First-principles data

defect chalcopyrite HgGa2S4 in I-4, +1% biaxial strain in the (001) plane | MACE-MPA-0 (machine-learned potential) | volume per atom: 24.1 Å3/atom [experiment: unstrained HgGa2S4 (I-4): volume = 22.21 Å³/atom (diffraction)]
PtSiCSn in P3m1 | rVV10 | volume per atom: 16.7 Å3/atom